Simulation summary

- MoSTe, sheet, two monolayers in the same orientation, tellurium above molybdenum: PBE+D3(BJ) lattice constant a 3.321 Å, mean distance to the nearest neighbour 2.516 Å, height between the outermost atoms 9.866 Å, spacing of the two layers' centres 6.481 Å
- DyLuPt2Bi2 (space group P-4m2), SL with (m, n) = (1, 1): PBE formation energy -0.98 eV per atom
- Ce2TeI2, sheet, bilayer, parallel stacking, I over I: PBE+D3(BJ) density of states within about 0.2 eV of the Fermi level 2.596 states/eV per atom, spin polarisation near the Fermi level 80.81 %, largest spin moment on one atom 1.034 μB, binding energy of the two layers 0.175 J/m²
- Ag2YInTe4 (space group I-4), SL with (m, n) = (1, 1): PBE calculated band gap 1.19 eV
- Mn2S2TeSe (space group P2/m), 2 + 2 superlattice: LDA (remark: doubtful: it includes the strain energy of another functional's geometry) formation energy -0.41 eV per atom
- FeCoPt2Pd2Ni2 (space group Pmmm), 2 + 2 superlattice: PBE density of states within about 0.4 eV of the Fermi level 1.159 states/eV per atom, spin polarisation near the Fermi level -59.62 %, largest spin moment on one atom 3.208 μB
- HfSTe, sheet: MS2 density of states within about 0.2 eV of the Fermi level 0.203 states/eV per atom
- Hf2CN (space group P4/nmm), SL with (m, n) = (2, 2): vdW-DF-cx density of states within about 0.4 eV of the Fermi level 0.194 states/eV per atom
- TaSbNb2C2S2 (space group Pmm2), 1 + 1 superlattice: AM05 volume 15.0 Å³ per atom
- FeCo3 (space group Pmm2): optB86b-vdW magnetic moment 1.79 μB per atom
- A15 Nb3Ga: PET-MAD-S 1.6 (machine-learned potential) formation energy -0.25 eV per atom
- Sb2SeTe2, sheet, two monolayers stacked with a 180° twist, tellurium above antimony: PBE+D3(BJ) (remark: doubtful) electron affinity 4.89 eV
- Ti2MoWCN (space group Imm2), SL with (m, n) = (1, 1): PET-OMAD-S (machine-learned potential) shear modulus (Hill average) 91.43 GPa, Young's modulus (Hill average) 239.4 GPa, highest zone-centre vibration of the computed cell 714.9 cm⁻¹, Poisson's ratio (Hill average) 0.309, longitudinal speed of sound in a polycrystal 6.030 km/s, transverse speed of sound in a polycrystal 3.168 km/s
- AlBN2 (space group P3m1): PET-OMAD-S (machine-learned potential) volume 8.2 Å³ per atom
- indium monoselenide (InSe), sheet, bilayer, one layer rotated by 180°, Se directly above Se: HSE06 calculated band gap 1.96 eV
- ordered CsNaTe0.5S0.5 (space group P4mm), SL with (m, n) = (1, 1): PET-MAD-S 1.6 (machine-learned potential) volume 34.8 Å³ per atom
- wolframite-type scandium tantalate: PBE (remark: doubtful: it includes the strain energy of another functional's geometry) formation energy -3.16 eV per atom
- CaMg2Bi2 (space group P-3m1): WC electron effective mass 0.04 electron masses
- In2Al2PNSb2 (space group P3m1), SL with (m, n) = (1, 1): PBEsol volume 24.4 Å³ per atom
- RbLiSe2 (space group P63/mmc): PET-OMAD-S+D3(BJ) (machine-learned potential) volume 25.9 Å³ per atom
- bct Sn (space group I4/mmm): LDA resistivity times mean free path, ρλ (along c) 6.891 10⁻¹⁶ Ω m²
- SnSSe, sheet, two layers, parallel, S over S: r2SCAN+D3(BJ) binding energy of the two layers 0.275 J/m²
- indium monosulfide (InS), sheet, bilayer, parallel stacking, S over S: PBE+D3(BJ) binding energy of the two layers 0.179 J/m²
- InGaSbBi (space group R3m), SL with (m, n) = (2, 2): PBEsol density 6.446 g/cm³, mean distance to the nearest neighbour 2.751 Å, lattice constant a 4.546 Å, lattice constant c 44.49 Å, mean distance from In to its 4 nearest neighbours 2.836 Å, mean distance from Ga to its 4 nearest neighbours 2.735 Å
- ordered In0.5Ga0.5Te, sheet, bilayer, one layer rotated by 180°, Te directly above Te: PBE0+D3(BJ)-ATM (remark: doubtful) ionization energy 5.77 eV
- ordered HfSTe0.5Se0.5 (space group P3m1), SL with (m, n) = (2, 2): PBE+D3(BJ) volume 23.9 Å³ per atom
- TiVO4 (space group Cmmm), SL with (m, n) = (1, 1): PBE magnetic moment 0.17 μB per atom
- WSeTe, sheet, two layers, turned 180°, Se over Te: rev-vdW-DF2 (remark: doubtful) electron affinity 3.40 eV
- In4AlGaAs4Sb2 (space group P3m1), SL with (m, n) = (1, 1): PBEsol volume 28.4 Å³ per atom
- ordered Cs0.5Rb0.5AuTe (space group Pmm2), SL with (m, n) = (1, 1): PET-OMat-S (machine-learned potential) (remark: doubtful: it relaxed to a cell whose proportions differ from the given one's by over 8%) shear modulus (Hill average) 3.07 GPa, Young's modulus (Hill average) 8.34 GPa, highest zone-centre vibration of the computed cell 189.2 cm⁻¹
- In2SeS, sheet: r2SCAN+D3(BJ) (remark: doubtful) ionization energy 6.56 eV
- cesium tetrafluoroaluminate (CsAlF4) (space group I-4m2): PET-MAD-S 1.6 (machine-learned potential) volume 19.2 Å³ per atom; vs experimental value: CsAlF4 (P-62m): volume = 16.12 Å³/atom (diffraction)